Computed values

According to r²SCAN+rVV10, Cs3LiCuCl5 [Pnma, no. 62] has a bulk modulus K of 16 GPa.

According to DFT-LDA, Ir2Pt2Zn [R-3m, no. 166] has a bulk modulus K of 305 GPa.

According to r²SCAN+rVV10, 2H-VS2 [P6_3/mmc, no. 194] has a bulk modulus K of 48 GPa.

According to r²SCAN+rVV10, Ge15As8Te4 [Pm-3n] has a bulk modulus K of 72 GPa.

At the r2SCAN meta-GGA level, inverse perovskite La3InN shows a bulk modulus K of 69 GPa.

According to r2SCAN meta-GGA, KBe2(BO3)F2 [R32, no. 155] has a bulk modulus K of 54 GPa. Measurements on it find a bulk modulus of 32 GPa (synchrotron powder XRD to 9.7 GPa).

According to r²SCAN+rVV10, NaTh2Ga2Ge2N2 [R-3m] has a bulk modulus K of 61 GPa.

According to r2SCAN meta-GGA, Y17Zr2N21 [C2/m, no. 12] has a bulk modulus K of 172 GPa.

At the r2SCAN meta-GGA level, La6CrO12 [R-3, no. 148] shows a bulk modulus K of 128 GPa.

At the r²SCAN+U level, Li2PbW3O12 [C2/c, no. 15] shows a bulk modulus K of 61 GPa.

At the r2SCAN meta-GGA level, Ni5Be6 [Immm] shows a bulk modulus K of 170 GPa.

According to r2SCAN meta-GGA, chalcopyrite AgAlS2 has a bulk modulus K of 70 GPa.